First-principles data

Compound, Space group, System, measured, Functional, Remark, Result
Rb₃TeF, "Pm3̄m, cubic", +2% biaxial strain parallel to (001), -, hybrid DFT (HSE06), -, lowest ω_opt(Γ) (< 0 if imaginary) 41.92 1/cm
CsAlC₂S₆, "R3̄, rhombohedral", -, -, DFT-PBEsol, -, elastic constant C33 40.35 GPa; elastic constant C44 5.76 GPa; frequency of the highest optical mode at Γ in the computed cell 903.8 1/cm; ν (Hill average) 0.301; polycrystalline longitudinal sound velocity 4.190 km s⁻¹; polycrystalline transverse sound velocity 2.234 km s⁻¹
Sb₂S₂Se, "R3̄m, rhombohedral", -, -, HSE06+D3, -, lattice constant a 3.915 Å; lattice constant c 28.66 Å; ρ_calc 5.061 g/cc; mean nearest-neighbour distance 2.714 Å; shortest bond length from S to its first coordination sphere 2.652 Å; d_max from S to its first coordination shell 2.652 Å
Ga₂S₅, "C2/m, monoclinic", -, -, DFT (LDA), -, mh* (harmonic average over directions) 0.824 m_e; frequency of the highest optical mode at Γ in the computed cell 417.7 1/cm
BeZn₂Se₂Te, "P3m1, trigonal", -, -, PET-OMat-S+D3(BJ) (machine-learned potential), -, isotropic average of the lattice thermal conductivity tensor at 300 K 18.01 W m⁻¹ K⁻¹; lattice thermal conductivity perpendicular to the c axis at 300 K 19.79 W m⁻¹ K⁻¹; c-axis lattice thermal conductivity at 300 K 14.45 W m⁻¹ K⁻¹; Tr(κL)/3 at 300 K with zero isotopic mass variance 19.27 W m⁻¹ K⁻¹
Ta2W3CN4, P-6m2, on the lattice of Ta2Nb3CN4, -, DFT (r2SCAN), -, theoretical Eg 0.00 eV
LaGa₃Al, "I4mm, tetragonal", -, -, DFT-PBEsol, -, "density of states N(E) averaged over approximately EF ± 0.2 eV 0.376 states/eV per atom; isotropically averaged Drude plasma energy 4.910 eV; intraband plasma energy for polarisation parallel to the basal plane 5.557 eV; Drude plasma energy ħω_p along the c axis 3.250 eV; mean ρ0 × λ over crystal directions 16.15 10⁻¹⁶ Ω m²; bulk resistivity × MFP, basal plane 13.20 10⁻¹⁶ Ω m²"
SrPdCuGe₂, "I4̄m2, tetragonal", -, -, PET-OMAD-S (machine-learned potential), -, E_form -0.57 eV atom⁻¹
Y₃ScPt₄, "P4/mmm, tetragonal", -, -, vdW-DF3-opt2, -, V/N 20.0 Å^3/atom
Pb₂InO₃F, "P4/nmm, tetragonal", -, -, DFT-PBEsol, -, mh* (harmonic average over directions) 0.804 m_e
ordered Zr₁.₅Ti₀.₅PS₂, "Pm, monoclinic", -, -, rVV10, -, V/N 20.6 Å^3/atom
Ni₂AuIn, "P4/mmm, tetragonal", lattice parameters set to Pd₂AuIn values, -, DFT (r2SCAN), -, "bulk resistivity × MFP, basal plane 33.29 10⁻¹⁶ Ω m²; ρλ along the c-axis 21.34 10⁻¹⁶ Ω m²"
ordered Ca₂Pd₂Zn₀.₅Hg₀.₅, "C2/m, monoclinic", -, -, DFT-PBEsol, -, V/N 21.3 Å^3/atom
Cd₃Zn₄Se₇, "R3m, rhombohedral", +1% biaxial strain parallel to (0001), -, hybrid DFT (HSE06), -, V/N 25.9 Å^3/atom
ordered In₀.₂Sc₀.₂Al₀.₆N, "R3m, rhombohedral", -2.4% axial strain in the [0001] direction, -, DFT-PBEsol, -, "E_strained − E_unstrained 6.877 meV/atom; σ (uniaxial, tension positive) -7.452 GPa"
TaNi₂Al, "P4/mmm, tetragonal", -, -, RPA@r²SCAN, -, E_form -0.39 eV atom⁻¹
In₃SbS₂, "Fmmm, orthorhombic", -, -, PET-OMAD-S (machine-learned potential), -, V/N 23.9 Å^3/atom
zincblende MgTe, -, +1.6% biaxial strain parallel to (001), "unstrained MgTe (zincblende, F-43m): band gap 3.4 eV (direct, low temperature)", DSH, -, theoretical minimum direct energy gap 3.615 eV
ordered In₀.₈Ga₀.₂As₀.₂Sb₀.₈, "R3m, rhombohedral", -, -, PET-OMat-S (machine-learned potential), -, elastic constant C44 16.31 GPa; ν (Hill average) 0.291; calculated Vickers hardness (empirical relation) 2.848 GPa; polycrystalline longitudinal sound velocity 3.461 km s⁻¹; polycrystalline transverse sound velocity 1.878 km s⁻¹; θD^el 192.8 K
Ti₂MoAl, "Fm3̄m, cubic", -, -, DFT (r2SCAN), -, density of states N(E) averaged over approximately EF ± 0.2 eV 0.656 states/eV per atom; ⟨vF⟩ 3.315 10⁵ m/s; polycrystalline shear modulus in the Voigt-Reuss-Hill approximation 58.44 GPa; E_Hill 156.1 GPa; elastic constant C11 222.5 GPa; elastic constant C12 125.9 GPa
CdHg3S4, R3m, at 0.5 GPa, -, r²SCAN+rVV10, -, V/N 25.3 Å^3/atom
SeF₄, "P2₁, monoclinic", P = 1 GPa, -, rVV10, without LO-TO splitting, top zone-centre optical mode 661 1/cm
In₂BiSb, "P4̄m2, tetragonal", -, -, PBEsol+D3(BJ), -, theoretical Eg 0.00 eV
AgCuMgSnTe4, I-4, -2% uniaxial strain along [001], -, WC, -, theoretical Eg 0.00 eV
Sr₂Sb₂O₂S₃, "C2/m, monoclinic", -2.4% biaxial strain parallel to (001), "unstrained Sr2Sb2O2S3 (P21/c): band gap 2.44 eV (powder, diffuse reflectance)", evGW0@r²SCAN, -, theoretical minimum direct energy gap 2.239 eV
Y₂CuAl₃, "Cm, monoclinic", -, -, DFT (LDA), -, theoretical Eg 0.00 eV
RbKCa2As2, P4mm, -, -, PET-OMat-S (machine-learned potential), -, V/N 35.0 Å^3/atom
RbCdBiI₆, "P312, trigonal", P = 3 GPa, -, r²SCAN+D3(BJ)-ATM, -, theoretical minimum direct energy gap 2.948 eV
Li₅PSe, "P4/mmm, tetragonal", -, -, DFT-PBEsol, -, lowest ω_opt(Γ) (< 0 if imaginary) 125.4 1/cm; mean high-frequency relative permittivity 6.149; n∞ (orientational average) 2.480; Δn (ne − no) 0.006
Ca₂ZnIn₃, "Cm, monoclinic", -, -, hybrid DFT (HSE06), -, theoretical Eg 0.00 eV
ordered AlP₀.₂₅As₀.₂₅Sb₀.₅, "Amm2, orthorhombic", -, -, TM, -, V/N 25.0 Å^3/atom
HfTaGe, "Ima2, orthorhombic", -, -, MACE-MPA-0 (machine-learned potential), -, polycrystalline shear modulus in the Voigt-Reuss-Hill approximation 79.14 GPa; E_Hill 206.2 GPa; ν (Hill average) 0.303; polycrystalline longitudinal sound velocity 4.587 km s⁻¹; polycrystalline transverse sound velocity 2.440 km s⁻¹; θD^el 309.8 K